First-principles data

| formula | symmetry | system | method | computed band gap Eg [eV] | experiment |
|---|---|---|---|---|---|
| Cd₂MgPbTeSSe₂ | P1 | - | hybrid DFT (HSE06) | 2.14 | - |
| TaNO | I41md | - | hybrid DFT (HSE06) | 2.68 | TaNO (β): band gap 2.4 eV |
| PdCs₂Br₄ | I4/mmm | - | DSH | 5.05 | - |
| Sc₂O₂Se | P3̄m1 | - | hybrid DFT (HSE06) | 2.13 | - |
| ordered Ba₀.₂₅Ca₀.₇₅Ge₂ | R32 | - | r²SCAN+rVV10+SOC | 0.00 | - |
| RaLi₂GeSe₄ | I4̄2m | +0.8% biaxial strain parallel to (001) | B3PW91 | 2.83 | - |
| MgBaNF | P4/nmm | - | DFT (PBEsol) | 2.52 | - |
| Ga₂Cu₂SO₃ | Cm | - | hybrid DFT (HSE06) | 1.28 | - |
| antifluorite Na₂Se | - | - | hybrid DFT (HSE06) | 3.05 | - |
| SnGaRh₆Ca₂Ge₂ | P6̄m2 | - | hybrid DFT (HSE06) | 0.00 | - |
| HfSr₄Ge₃O₁₂ | P1̄ | lattice fixed to that of Ca₄HfGe₃O₁₂ | DD-RSH-CAM | 6.48 | - |
| Be₃HgS₃Se | R3m | +2% strain along [112̄0], no Poisson relaxation | hybrid DFT (HSE06) | 2.25 | - |
| BaBi2O4 | R-3m | - | r²SCAN+rVV10 | 1.47 | - |
| TaPd2 | Immm | -2.25% uniaxial strain along [001], other dimensions held | DFT (r2SCAN) | 0.00 | - |
| ε-SnCu₃ | Pmmn | - | r²SCAN+SOC | 0.00 | SnCu3 (Cmcm): band gap 0 eV (metallic, no gap) |
| SnSi6C | Pm | - | hybrid DFT (HSE06) | 0.00 | - |